First-principles data

CuZnO2, (110) film, about 8 Å thick ({110} on the underlying tetragonal axes), with Mg for the outermost Cu by r²SCAN → ionisation energy 4.86 eV
Fe₂CoNi (P4/mmm) by PW91 → total magnetic moment per atom 1.95 Bohr magnetons per atom
hafnium germanate (HfGeO₄) (P2/c), (001) surface, 7.4 Å thick film by PBEsol → conduction band minimum below the vacuum level 3.16 eV
NaCdSb(010) (Pnma), 4.7 Å thick film by r²SCAN → surface energy σ 0.45 J m-2
LiBC₅(010) (Amm2), 11.5 Å thick film by PBEsol+D3(BJ) (remark: doubtful: it includes the strain energy of another functional's geometry) → surface energy σ 3.84 J m-2
cubic indium phosphide (F4̄3m), Sn-for-In substitution, 1 of 16 replaced by PBEsol (remark: doubtful) → substitution energy E_sub 1.10 eV
ordered HgS₀.₅Te₀.₅(112̄0) (R3m), 4.3 Å thick film by PBE → ionisation energy 5.34 eV
ZnSnAs2 (P3m1), (11-20) surface, 4.2 Å film by PBE → nearest-neighbor distance averaged over all atoms 2.476 Å, film thickness (nucleus to nucleus) 2.739 Å, minimum nearest-neighbour distance 2.418 Å
ordered AlAs₀.₂₅Sb₀.₇₅(112̄0) (R3m), 4.3 Å thick film by PBEsol → conduction band minimum below the vacuum level 3.80 eV
ordered Zr₀.₅Hf₀.₅O₂ (P4̄m2), Ta-for-Hf substitution, 1 of 4 replaced by SevenNet-l3i5+D3(BJ) (machine-learned potential) → substitution energy E_sub 2.83 eV
TiPtSi₂ (Pmn2₁) by PET-OMAD-S (machine-learned potential) → enthalpy of formation -0.65 eV per atom
BiSbO₂Br₂, 2D slab by PBE0@PBE → calculated bandgap 3.35 eV
Au (Fm-3m), Ag substituting for Au, 1 in 27 by PBE+D3(BJ) (remark: doubtful) → density of states within about 0.4 eV of the Fermi energy 0.343 states/eV per atom
MnSeO4 (Cmcm), neutral Mn vacancy, 36-atom cell by PBEsol (remark: not the ground state) → average nearest-neighbor outward relaxation at the defect site 0.239 Å, maximum change in position of a host atom 0.330 Å
ordered Na₀.₅Li₀.₅Ta₀.₅Nb₀.₅O₃ (R3) by PBEsol (remark: doubtful) → electron effective mass 2.19 m0
ordered PdTe₀.₇₅Se₀.₂₅S (P1) by PBEsol → directionally averaged hole effective mass (harmonic mean) 0.907 m0
lautite (CuAsS) (Pnma), (100) surface, 11.3 Å film by r²SCAN → calculated bandgap 0.31 eV
TiCo₂Mn (Fm3̄m), neutral Ti monovacancy, supercell of 32 atoms by LDA → average nearest-neighbor outward relaxation at the defect site -0.046 Å, maximum change in position of a host atom 0.046 Å
Ga2AsI (Cm), sheet, 2 layers by rVV10 → density of states within about 0.2 eV of the Fermi energy 0.174 states/eV per atom
HfNbCN (R3m), Mo substituting for Nb, 1 in 7 by PBEsol (remark: doubtful: it includes the strain energy of another functional's geometry) → substitution energy E_sub 1.48 eV
SmScIr₄ (F4̄3m) by revPBE → calculated bandgap 0.00 eV
LiAg (I41/amd), (001) surface, 6.0 Å film by PBEsol+D3 → work function φ 3.34 eV
yttrium niobate (YNbO₄) (P2/c), (001) surface, 10.5 Å thick film by HSE06@PBE → calculated bandgap 5.53 eV; vs expt.: YNbO4 (C2/c): optical gap = 4.4 eV (at an unstated temperature, from Tauc plots of transmittance, on a single crystal)
rock salt yttrium antimonide(110), 6.5 Å thick film by rev-vdW-DF2 → work function φ 4.16 eV
half-Heusler lithium zinc phosphide(110), 14.2 Å thick film by WC → surface energy σ 0.78 J m-2
BiSbSe₃(010) (Cc), 11.2 Å thick film by PET-OMat-S+D3(BJ) (machine-learned potential) → surface energy σ 0.33 J m-2
WNbS₂Se₂ (P3m1) by LDA → density of states within about 0.4 eV of the Fermi energy 0.387 states/eV per atom
Sn₃SeTe₂ (P3̄m1), P-for-Se substitution, -0.75% (0001) biaxial strain ({111} of the parent cubic lattice), 1 out of 4 replaced by PBEsol → substitution energy E_sub 0.98 eV
Mg2Zn, (001) film, about 10 Å thick ({0001} on the underlying hexagonal axes), with Cd for the outermost Mg by PBE → calculated bandgap 0.00 eV
ordered TlAl₀.₅In₀.₅Se₂ (I4̄2m) by rev-vdW-DF2 → atomic volume 27.8 A^3/atom
baddeleyite-type hafnium oxide, neutral O self-interstitial, 24-site supercell, μ_O at the O-rich limit by r²SCAN (remark: doubtful: it includes the strain energy of another functional's geometry) → formation energy E_f 1.76 eV
C14 Laves phase TaCo₂(101̄0), 4.1 Å thick film by PBE → surface energy σ 2.78 J m-2